orthorhombic perovskite ScTbO3 / revPBE+D3 / V/N 12.3 Å^3/atom; vs experimental value: volume 12.39 Å³/atom (diffraction)
BaB6 (#221), on the HSE06 structure / G₀W₀@HSE06 / theoretical smallest direct gap 0.75 eV